{"compound": "Lu", "space_group": "P63/mmc, hexagonal", "system": "at 4 GPa", "method": "PET-MAD-S 1.6 (machine-learned potential)", "minimum optical phonon frequency ω_min at the Γ point (imaginary modes negative) [cm-1]": 56.35}
{"compound": "fluorite-type NiSi2", "method": "GFN1-xTB (tight binding)", "average volume per atom [Å³/atom]": 15, "measured": "volume = 13.17 Å³/atom (diffraction)"}
{"compound": "MoTaCN", "space_group": "P4/mmm, tetragonal", "method": "PBEsol", "minimum optical phonon frequency ω_min at the Γ point (imaginary modes negative) [cm-1]": -148.7}
{"compound": "rock-salt ScSb", "method": "PBE", "average volume per atom [Å³/atom]": 25, "measured": "volume = 25.14 Å³/atom (diffraction)"}
{"compound": "WSiC2", "space_group": "P3m1", "method": "PET-MAD-S 1.6 (machine-learned potential)", "bulk elastic modulus [GPa]": 242}
{"compound": "CsCl-type RuAl", "system": "+2.4% isotropic strain within the (001) plane", "method": "PBE", "ab-plane ρ × λ [10⁻¹⁶ Ω m²]": 5.898, "ρλ product along [001] [10⁻¹⁶ Ω m²]": 5.271}
{"compound": "rock-salt MgS", "space_group": "Fm-3m", "system": "+2% biaxial strain in the (001) plane", "method": "GW (G0W0@PBE)", "calculated Eg^dir [eV]": 4.971}
{"compound": "nitratine (NaNO3)", "method": "r²SCAN", "remark": "doubtful: it includes the strain energy of another functional's geometry", "formation enthalpy [eV atom⁻¹]": -1.0, "measured": "formation enthalpy = -467.9 kJ/mol (298 K)"}